Compound	Symmetry	System	Theory	Remark	Calculated band gap E$_g$ [eV]	lab value
MoO$_3$Y	Pnma, No. 62	-	r²SCAN+U	-	3.16	-
Co$_3$Cu$_2$O$_5$	P3m1, No. 156	-	r2SCAN meta-GGA	-	0.82	-
iron vanadate-II	-	-	HSE06 hybrid DFT	-	3.40	FeVO4 (phase I, P-1): band gap 2.1 eV
FeLi$_2$O$_3$	C2/m, No. 12	-	r²SCANh	-	2.15	-
F$_7$Sr$_2$Y	Cm, No. 8	-	r2SCAN meta-GGA	-	7.65	-
CsPaSe$_3$	Pm$\bar{3}$m, No. 221	-	HSEsol	-	1.59	-
Ca2Ag(PO4)2	P-1	-	HSE06 hybrid DFT	-	2.15	-
scheelite-type calcium selenate	-	-	HSE06 hybrid DFT	-	5.78	-
ordered Ga$_{1.5}$Al$_{0.5}$O$_3$	P2$_1$/m, No. 11	-	r2SCAN meta-GGA	-	3.44	Ga1.5Al0.5O3 (alloy, monoclinic beta, C2/m): band gap 5.15 eV (film, XPS energy loss onset)
C$_4$F$_6$Hg	P$\bar{1}$, No. 2	-	rev-vdW-DF2	-	3.54	-
Fe$_7$I$_{10}$Te$_2$	C2/m, No. 12	-	r²SCAN+U+rVV10	-	1.76	-
Y7Ge	C2/m	-	r2SCAN meta-GGA	-	0.00	-
AgF$_5$Fe	C2/m, No. 12	-	HSE06 hybrid DFT	-	2.96	-
O$_7$PdSe$_2$	I4/m, No. 87	-	HSE06 hybrid DFT	-	2.27	-
Co$_{16}$MgS$_{32}$Zn$_7$	P$\bar{4}$3m, No. 215	-	HSE06 hybrid DFT	-	1.75	-
C$_2$FeHf$_2$	I4/mmm, No. 139	-	r2SCAN meta-GGA	-	0.00	-
B$_2$Be$_2$Pt	Aea2, No. 41	-	r2SCAN meta-GGA	-	1.28	-
CoSbSe$_3$	Pnma, No. 62	spin polarization neglected	r²SCAN+rVV10	-	0.34	-
InMo$_3$N$_5$	Cm, No. 8	-	r2SCAN meta-GGA	-	0.00	-
O$_6$Sc$_3$Tm	R3, No. 146	-	r2SCAN meta-GGA	4f levels left out	4.92	-
BaF$_{11}$FeMn$_3$	C2, No. 5	-	HSE06 hybrid DFT	-	2.20	-
Ru34AlO2	P-3m1	-	r2SCAN meta-GGA	-	0.00	-
CsRbCu4F12	P21	-	HSE06 hybrid DFT	-	1.25	-
Ba$_2$GaO$_3$	P6$_3$mc, No. 186	-	r2SCAN meta-GGA	-	1.15	-
BaPdSc2O6	P21/c	-	r2SCAN meta-GGA	-	1.30	-
MnAl8B18	R-3m	-	r2SCAN meta-GGA	-	0.00	-
GdO$_4$Zr	P$\bar{1}$, No. 2	-	r2SCAN meta-GGA	-	0.63	-
BiGaO$_3$	Cmcm, No. 63	-	r2SCAN meta-GGA	-	2.64	-
NO$_5$P	P2$_1$/m, No. 11	-	r²SCAN+rVV10	-	4.09	-
B$_2$CTi$_2$	P6$_3$/mmc, No. 194	-	r2SCAN meta-GGA	-	0.00	-
Cr$_2$PdRb$_2$Te$_4$	P4$_2$/nnm, No. 134	-	r²SCAN+rVV10	-	0.00	-
In2TeSe	Cm	-	HSE06 hybrid DFT	-	1.01	-